At the LDA level, TlSnGaF6 in P3, No. 143 shows a calculated lowest direct band-gap energy E_dir of 3.819 eV.
At the HSE06 level, Ag4AlGaB2S8 in C2, No. 5 shows a calculated lowest direct band-gap energy E_dir of 3.149 eV.
At the GW (G₀W₀@r2SCAN) level, C10H8BrN3O2 in P21/m (+2% biaxial strain in the (001) plane, other dimensions held) shows a calculated lowest direct band-gap energy E_dir of 5.067 eV.
According to HSE06, beta-lead monoxide in Pbcm, No. 57 (+2% uniaxial strain parallel to [010]) has a calculated lowest direct band-gap energy E_dir of 3.281 eV and a median optical transition energy of 6.192 eV. Experimentally, unstrained PbO (P4/nmm) has a smallest direct gap of 2.84 eV (300 K, optical absorption).
At the evGW0@r2SCAN level, ScZn3AlO6 in R3m, No. 160 (at 1.5 GPa) shows a calculated lowest direct band-gap energy E_dir of 4.509 eV.
According to HSE06+D3, C6H10O6 in C2, No. 5 (at 4 GPa) has a calculated lowest direct band-gap energy E_dir of 5.886 eV and a directionally averaged hole effective mass (harmonic mean) of 2.041 m_0.
At the TM level, α-N in Pa-3 shows a calculated lowest direct band-gap energy E_dir of 7.561 eV. In experiments on N2 (Pa-3), the optical gap is 8.5 eV (film, 6 K, VUV absorption).
According to LDA, C16H8N2 in P-1, No. 2 (at 2 GPa) has a calculated lowest direct band-gap energy E_dir of 1.257 eV.
According to HSE06, BaLa2O4 in Fd-3m, No. 227 has a calculated lowest direct band-gap energy E_dir of 4.890 eV.
At the PBEsol level, K5AgO2Po in P4/mmm, No. 123 shows a calculated lowest direct band-gap energy E_dir of 1.481 eV.
According to N12-SX, C6H8B2O4 in P-1, No. 2 (+2.4% (010) biaxial strain) has a calculated lowest direct band-gap energy E_dir of 4.458 eV.
At the sX-LDA level, Ca2AgBiTe4 in P2/m, No. 10 shows a calculated lowest direct band-gap energy E_dir of 0.920 eV.
According to N12-SX, KAuCdS2 in P2/c, No. 13 (constrained to the KAuCdSe2 lattice) has a calculated lowest direct band-gap energy E_dir of 3.334 eV.
According to DD-PBE0+SOC, Te2SbAsCl2 in Cm, No. 8 (constrained to the Te2BiAsCl2 lattice) (remark: doubtful: the k-points may have missed a band edge, or a crossing of bands) has a calculated lowest direct band-gap energy E_dir of 1.048 eV.
According to evGW0@PBEsol, B8P6SbAs in Amm2, No. 38 (-2.4% uniaxial strain parallel to [001]) has a calculated lowest direct band-gap energy E_dir of 1.407 eV.
According to B3LYP, POCl3 in Pmn21, No. 31 (at 3 GPa) has a calculated lowest direct band-gap energy E_dir of 6.751 eV and a median optical transition energy of 12.39 eV.
At the LDA level, ZnCdTe2 in P-4m2 (+1.5% uniaxial strain along [110]) shows a calculated lowest direct band-gap energy E_dir of 0.566 eV.
According to DD-RSH-CAM, hafnia (HfO2) in Pbcn, No. 60 (+1.5% uniaxial strain parallel to [001]) has a calculated lowest direct band-gap energy E_dir of 7.516 eV. When unstrained HfO2 (phase not stated) is measured, the smallest direct gap is 5.9 eV.
At the HSE06+D3(BJ) level, GaSeBr7 in Pc, No. 7 (-1% uniaxial strain parallel to [100]) shows a calculated lowest direct band-gap energy E_dir of 3.194 eV.
At the HSE06+D3 level, C32H22O2 in P21/c, No. 14 shows a calculated lowest direct band-gap energy E_dir of 2.343 eV and a directionally averaged hole effective mass (harmonic mean) of 0.892 m_0.
According to WC, H3GaNF3 in Aem2, No. 39 (+2.25% biaxial strain parallel to (010), zero out-of-plane strain) has a calculated lowest direct band-gap energy E_dir of 5.388 eV.
According to HSE06, La4PtO8 in Cmmm, No. 65 (at 6 GPa) has a calculated lowest direct band-gap energy E_dir of 3.502 eV.
At the BEEF-vdW level, KRhS2 in R3m, No. 160 shows a calculated lowest direct band-gap energy E_dir of 1.192 eV.
According to HSE06+D3(BJ), C12H10Cl2ZnN2O4 in P-1, No. 2 (constrained to the C12H10Cl2HgN2O4 lattice) has a calculated lowest direct band-gap energy E_dir of 4.084 eV and a directionally averaged hole effective mass (harmonic mean) of 3.325 m_0.